RbAgFeF6 in Imma, couplings: orders-hse06, transition: Néel, kelvin: 300
functional: HSE06 fit to orders, Monte Carlo
remark: classical, and 901 K with the quantum factor
T_N from exchange constants fitted to HSE06 energies of spin configurations: 350 K

MnS in P63/mmc, transition: Néel
functional: HSE06 fit to orders, Monte Carlo
T_N from exchange constants fitted to HSE06 energies of spin configurations: 484 K
observed: MnS (f.c.c., Fm-3m): Néel temperature 165 K (weighted mean of several measurement methods)

FeOsO4 in Pnc2, couplings: orders-hse06, transition: Néel, kelvin: 300
functional: HSE06 fit to orders, Monte Carlo
remark: classical, and 1140 K with the quantum factor
T_N from exchange constants fitted to HSE06 energies of spin configurations: 734 K

MnSiO3 (manganese metasilicate) in R-3, transition: Néel
functional: HSE06 fit to orders, Monte Carlo
T_N from exchange constants fitted to HSE06 energies of spin configurations: 157 K
observed: MnSiO3 (rhodonite, P-1): Néel temperature 7 K

Ni7O8 in Fm-3m, transition: Néel
functional: HSE06 fit to orders, Monte Carlo
T_N from exchange constants fitted to HSE06 energies of spin configurations: 285 K

hematite (iron sesquioxide), transition: Néel
functional: HSE06 fit to orders, Monte Carlo
T_N from exchange constants fitted to HSE06 energies of spin configurations: 763 K
observed: Néel temperature 953 K (α, rhombohedral, canted sublattices)

SrErCuFeO5 in P4mm, couplings: orders-hse06, transition: Néel, kelvin: 300
functional: HSE06 fit to orders, Monte Carlo
remark: classical, and 699 K with the quantum factor
T_N from exchange constants fitted to HSE06 energies of spin configurations: 315 K

Ni6Fe2O9 in P-31m, couplings: orders-hse06, transition: Néel, kelvin: 300
functional: HSE06 fit to orders, Monte Carlo
remark: classical, and 522 K with the quantum factor
T_N from exchange constants fitted to HSE06 energies of spin configurations: 295 K

Ca7Ru2O12 in R32, transition: Néel
functional: HSE06 fit to orders, Monte Carlo
T_N from exchange constants fitted to HSE06 energies of spin configurations: 35 K

Ni4FeO5 in I4/m
functional: HSE06 fit to orders, Monte Carlo
remark: classical, and 580 K with the quantum factor
T_N from exchange constants fitted to HSE06 energies of spin configurations: 304 K

GaMoO3 in R-3, transition: Néel
functional: HSE06 fit to orders, Monte Carlo
T_N from exchange constants fitted to HSE06 energies of spin configurations: 920 K

CuSiO3 (copper metasilicate) in Pnma, transition: Néel
functional: HSE06 fit to orders, Monte Carlo
T_N from exchange constants fitted to HSE06 energies of spin configurations: 24 K
observed: CuSiO3 (Pmma): Néel temperature 7.9 K (by specific heat and susceptibility, on a powder)